Within optB88-vdW, CO2 (space group C2) (-3% biaxial strain in the (001) plane) is found to have a volume of 9.0 Å³ per atom. Measurements on unstrained CO2 (Pa-3) find a volume of 14.82 Å³/atom (150 K, diffraction).
Within HISS, CsBe4P3 (space group #123) (16 GPa) is found to have a calculated smallest direct gap of 1.355 eV.
Within optB88-vdW, Zn4STe3 (space group #156) is found to have a lowest optical phonon at the zone centre (negative if imaginary) of 59.98 cm⁻¹.
Ba2AlTaO6 (space group #225) was studied in MACE-MPA-0 (machine-learned potential) (remark: without LO-TO splitting), where its top optical phonon equals 742 cm⁻¹.
Hf4IrAu (space group #123) (+1% [001] uniaxial strain) was studied in HSE06, where its density of states within about 0.2 eV of the Fermi level equals 0.340 states/eV per atom, its energy relative to the unstrained cell equals 0.431 meV/atom and its uniaxial stress, positive in tension equals 1.052 GPa.
CdPbF6 (space group R-3) was studied in LDA (remark: doubtful: it includes the strain energy of another functional's geometry), where its energy of formation equals -2.18 eV per atom.
Within HSE06, ScS (space group #194) (remark: without LO-TO splitting) is found to have a top optical phonon of 313 cm⁻¹.
Within HSE06, Zr3TiV2C6 (space group #156) (cell parameters taken from Ta3TiV2C6) is found to have a calculated band gap of 0.00 eV.
Within PBEsol, SnGe3S8 (space group #1) (remark: doubtful: two programs disagree under PBEsol) is found to have a hole mass (harmonic mean over directions) of 1.329 m_e.
Au3Cu5 (space group Cmmm) was studied in r2SCAN+SOC, where its volume equals 13.8 Å³ per atom.
HfCuPd3Zn (space group #160) was studied in LDA (remark: doubtful: it includes the strain energy of another functional's geometry), where its energy of formation equals -0.39 eV per atom.
Within LDA, Mg3PBrI2 (space group #6) (remark: doubtful) is found to have a hole mass (harmonic mean over directions) of 0.592 m_e.